Computed values

| crystal | symmetry | system | expt. | method | remark | result |
|---|---|---|---|---|---|---|
| Ba2FeNbO6 | Pmm2 | - | - | PET-OMat-S (machine-learned potential) | not the ground state | cell volume per atom 14.0 Å^3/atom |
| CHfN2Zr2 | Imm2 | - | - | PET-OMAD-S (machine-learned potential) | without LO-TO splitting | highest optical phonon frequency at Γ 606 cm⁻¹ |
| S2W | P6_3/mmc | sheet, 1 layer thick | S2W (R3m): electron affinity 3.62 eV (film, 1 layer, inverse photoemission with UPS) | optB88-vdW | - | CBM depth below vacuum 4.00 eV |
| Cs3I9Pb2Sn | P-3m1 | - | - | SevenNet-0 (machine-learned potential) | - | formation enthalpy -1.13 eV/atom |
| Al6AsP5 | P3m1 | neutral Al vacancy (V_Al) (site 5 of 6), supercell size: 36 atoms | - | PBEsol | - | average outward displacement of the defect's nearest neighbors -0.120 Å; maximum host-atom displacement 0.175 Å |
| Li5O5Sb | C2/m | neutral Li vacancy (V_Li) (site 1 of 3), supercell size: 44 atoms | - | r2SCAN | - | calculated width of the largest electronic gap close to EF 3.752 eV; calculated gap between the highest occupied and lowest unoccupied levels 0.000 eV |
| AuIn2 | P4/nmm | (1 0 0) surface, 8.9 Å thin film | - | r2SCAN+rVV10 | - | density of electronic states g(E) within roughly 0.2 eV on either side of the Fermi level 0.414 states/eV per atom |
| BiSb3Se2Te4 | Cm | sheet, 1 layer thick | - | GLLB-SC | - | electron band mass 0.12 m_e |
| N4Nb2TiZr | C2/m | (0 1 0) surface, 6.3 Å thin film | - | PBE | - | workfunction 3.33 eV |
| PbWS4 | I41/a | (001) surface, 15.5 Å film | - | r2SCAN | doubtful: it includes the strain energy of another functional's geometry | surface energy σ 0.10 J/m^2 |
| HfO4Sr2 | Pbam | - | - | PBE | - | a 6.090 Å; unit cell dimension b 10.36 Å; c 3.379 Å; crystal density 6.509 g/cm^3; mean NN distance 2.228 Å; minimum distance between any two atoms 2.078 Å |
| AsGaNiPd | Pmn2_1 | (1 0 0) surface, 7.0 Å thin film | - | PBEsol | - | density of electronic states g(E) within roughly 0.2 eV on either side of the Fermi level 0.504 states/eV per atom |
| MgO3Zn2 | P2_1 | neutral native O interstitial (O_i), 24-atom cell, chemical potentials of the pure elements | - | PBE | doubtful: it includes the strain energy of another functional's geometry | energy of formation 1.95 eV |
| Mo2NbSe8Ta | - | sheet | - | PBE | - | workfunction 5.45 eV |
| AlNbAs2Br2 | Pm | - | - | PET-MAD-S 1.6+D3(BJ) (machine-learned potential) | - | bulk modulus 27 GPa |
| Pd2Al3 | C2/m | neutral Al-on-Pd antisite, under -1.5% of biaxial strain in the (11-20) plane, 30-atom cell, Al-rich | - | PBEsol | doubtful | energy of formation 0.09 eV |
| I6SbY | R3 | sheet, 1 layer thick | - | r2SCAN+D3(BJ) | - | CBM depth below vacuum 3.49 eV |
| Ge4Si3 | Cm | Sn at the Ge position (Sn_Ge) (site 4 of 8), 1 in every 24 substituted | - | r2SCAN | doubtful: it includes the strain energy of another functional's geometry | energy of substitution 0.42 eV |
| C7GeSi8 | Pm | - | - | r2SCAN | - | density of electronic states g(E) within roughly 0.4 eV on either side of the Fermi level 0.065 states/eV per atom |
| Cd3SeTe2 | P31m | - | - | PBE+D3(BJ) | - | formation enthalpy -0.50 eV/atom |
| ε-InSe | P-6m2 | sheet, 3 layers | - | PET-OMAD-S+D3(BJ) (machine-learned potential) | - | cleaving energy 0.52 J/m^2 |
| NiPdSi | Amm2 | (0 1 0) surface, 11.2 Å thin film | - | PBEsol | - | density of electronic states g(E) within roughly 0.2 eV on either side of the Fermi level 0.346 states/eV per atom |
| MgSb2 | P2_1/m | (1 0 0) surface, 9.1 Å thin film | - | PBE | - | density of electronic states g(E) within roughly 0.2 eV on either side of the Fermi level 0.431 states/eV per atom |
| S4SnZr | Imma | neutral H at an interstitial site (H_i), 24-atom cell, chemical potentials of the pure elements | - | MACE-MPA-0 (machine-learned potential) | - | energy of formation -0.29 eV |
| O4WZn | C2/c | - | O4WZn (P2/c): formation enthalpy -1235 kJ/mol (298 K) | vdW-DF-cx | doubtful: it includes the strain energy of another functional's geometry | formation enthalpy -1.99 eV/atom |
| IrPtAl3 | P3m1 | (11-20) surface, 8.4 Å film | - | WC | - | density of electronic states g(E) within roughly 0.2 eV on either side of the Fermi level 0.476 states/eV per atom |
| GeO4Si | Cmmm | Ga at the Ge position (Ga_Ge), doped with 12.5% gallium and biaxially strained by -2.25% in the (001) plane (tetragonal {001}) | - | PBEsol | - | a 5.926 Å; unit cell dimension b 5.991 Å; c 2.831 Å; ⟨dNN⟩ (dopant site, 6-fold coordination) 1.913 Å; ΔV_atom/V_atom 0.222 % |
| BaO6SnSrZr | I4/mmm | - | - | WC | doubtful: it includes the strain energy of another functional's geometry | ΔE_mix vs. P4/mmm Ba2ZrSnO6 and P4/mmm Sr2ZrSnO6 2.334 meV atom⁻¹ |
| NiO6TiY2 | P2_1/c | - | - | PBE | - | calculated energy band gap 1.22 eV |
| CaC2-type BaO2 | - | (0 0 1) surface, 3.5 Å thin film | - | HSE06@PBE | - | calculated energy band gap 4.42 eV |
| GeO4Sn | P-42_1m | (1 0 0) surface, 4.6 Å thin film | - | PBE+D3(BJ) | doubtful: it includes the strain energy of another functional's geometry | surface energy σ 1.12 J/m^2 |
| GaInSb2 | Cm | (0 1 0) surface, 14.1 Å thin film | - | r2SCAN | - | workfunction 4.30 eV |